Simulation summary

## Y2BC2 (space group #139)
GGA-PBEsol results
bulk modulus K: 123 GPa

## Nb3CAs (space group Cmcm)
GGA-PBEsol results
bulk modulus K: 215 GPa

## MgHg2 (space group #139)
r²SCAN results
bulk modulus K: 51 GPa

## AgAuI2 (space group Cc)
r²SCAN results
bulk modulus K: 8 GPa

## K2SrHgSb2 (space group #26)
r2SCAN+rVV10 results
bulk modulus K: 27 GPa

## beryllium nitride (Be3N2) (space group #160)
r2SCAN+rVV10 results
bulk modulus K: 223 GPa

## Ta2V4O9 (space group #60)
r2SCAN+U results
bulk modulus K: 168 GPa

## vanadium pentoxide (V2O5) (space group #12)
r2SCAN+U results
bulk modulus K: 63 GPa
measured: V2O5 (Pmmn): bulk modulus = 50 GPa

## Ag2ZnSnS4 (space group Pc)
r2SCAN+rVV10 results
bulk modulus K: 64 GPa

## LiRu7N2 (space group #160)
r²SCAN results
bulk modulus K: 268 GPa

## zincblende beryllium selenide
r2SCAN+rVV10 results
bulk modulus K: 81 GPa
measured: bulk modulus = 92.2 GPa (zinc blende (B3), powder, 300 K)

## Ga5P3Se3 (space group #7)
r2SCAN+rVV10 results
bulk modulus K: 62 GPa

## KNiF5 (space group #19)
r²SCAN results
bulk modulus K: 25 GPa

## Ti2Rh5Ga (space group Pbam)
r²SCAN results
bulk modulus K: 233 GPa

## TaNiB2 (space group #62)
r²SCAN results
bulk modulus K: 302 GPa

## KBa2SrTi2Ta2O12 (space group #166)
r²SCAN results
bulk modulus K: 179 GPa